Computed values

DFT-PBE predicts that the (001) surface of SrCuO2 in Cmcm (4.0 Å film) has a surface energy per unit area of 0.75 J m-2.

PBEsol+D3(BJ) gives B3 magnesium monoxide a K0 of 124 GPa. When MgO (periclase, Fm-3m) is measured, the bulk modulus is 163 GPa.

DFT (LDA) predicts that the (100) surface of HfO2 in Pca21 (5.3 Å film) has a calculated direct gap Eg,dir of 3.914 eV. Experimentally, bulk HfO2 (monoclinic, P21/c) has a smallest direct gap of 5.61 eV (powder, 300 K, diffuse reflectance).

revPBE gives cadmium monoxide (CdO) in F4̄3m a cell volume per atom of 17.3 Å³ per atom. Experiment gives CdO (Fm-3m) a volume of 12.95 Å³/atom (diffraction).

vdW-DF-cx gives a 2D sheet of molybdic anhydride-II in P2₁/m (1 ML) a harmonic average of the effective mass of holes over crystal directions of 1.176 m_e.

PBE+D3 predicts that InMg₆Zn₅ in Imm2 has an electronic density of states near the Fermi level (within about 0.4 eV) of 0.308 states/eV per atom.

DFT-r2SCAN gives P replacing C (P_C) in cubic vanadium(IV) carbide (site fraction 1/16) a lattice parameter a of 4.196 Å, an average distance from the dopant site to its 6 nearest neighbors of 2.282 Å and a relative change in volume per atom of 3.487 %.

DFT (LDA) gives a 2D sheet of SSb₄SeTe₄ in Pm (2 monolayers) a cleavage energy Ecl of 0.27 J m-2.

DFT-PBE gives a neutral vacant O site (VO) in a sheet of CaH₂O₂ (35-atom supercell) (remark: doubtful) a conduction band minimum below the vacuum level of 1.42 eV.

WC gives As replacing S (AsS) in calcium monosulfide (CaS) in F4̄3m (site fraction 1/16) a total magnetic moment per cell of 1 Bohr magnetons and a largest single-site spin moment (m_max) of 0.261 Bohr magnetons.

DFT-r2SCAN gives Al₂As₂InSb(100) in Imm2 (d_slab = 8.4 Å) a surface energy per unit area of 0.62 J m-2.

r²SCAN+rVV10 predicts that a 2D sheet of rhombohedral diantimony triselenide (3 monolayers) has a valence band maximum below the vacuum level of 5.17 eV. As measured, Sb2Se3 (orthorhombic, Pbnm setting, Pnma) has an ionisation energy of 5.13 eV ((100) face, XPS valence band edge and secondary electron cut-off).

DFT (LDA) gives C₃HfNbTa in P3m1 an electronic density of states near the Fermi level (within about 0.4 eV) of 0.295 states/eV per atom.

PW91 predicts that PdNiGe2 in Pmn21 (remark: doubtful: it includes the strain energy of another functional's geometry) has a formation energy from the elements of -0.27 eV per atom.

PBE+D3(BJ) gives a neutral vacant Pt site (VPt) (next to 6 Te) in PtSTe in P3̄m1 (24-atom supercell) an electronic density of states near the Fermi level (within about 0.4 eV) of 0.322 states/eV per atom.

HSE06@PBE gives the (11-20) surface of Cd2SeTe in P3m1 (4.5 Å film) a calculated band-gap energy of 2.86 eV.

DFT-PBE gives quartz (silicon(IV) oxide) in P3₁21 a lattice parameter a of 5.021 Å and a unit-cell edge length c of 5.510 Å. As measured, it has a = 4.9, c = 5.39 Å (quartz).

DFT-r2SCAN predicts that LaGeSn in I-4m2 has an electronic density of states near the Fermi level (within about 0.2 eV) of 0.388 states/eV per atom.

MACE-MPA-0 (machine-learned potential) gives LaO₆Sc₂Y(010) in Cm (d_slab = 5.1 Å) a surface energy per unit area of 1.19 J m-2.

DFT-PBEsol predicts that the (010) face of zirconium titanate (ZrTiO₄) in Pc (d_slab = 9.9 Å) has a conduction band minimum below the vacuum level of 3.97 eV.

PET-OMat-S (machine-learned potential) gives Ag3PtAu2 in C2 a K0 of 126 GPa.

DFT-PBE gives NiPd₃Pt₂Si₃ in Amm2 a formation energy from the elements of -0.69 eV per atom.

MACE-MPA-0 (machine-learned potential) gives AuIn₃Sn in Cm a cell volume per atom of 25.5 Å³ per atom.

DFT-PBE predicts that 15R-zinc monosulfide(112̄0) in R3m (d_slab = 7.7 Å) has a valence band maximum below the vacuum level of 6.18 eV. Experiment gives ZnS (phase not stated) an ionisation energy of 7.5 eV.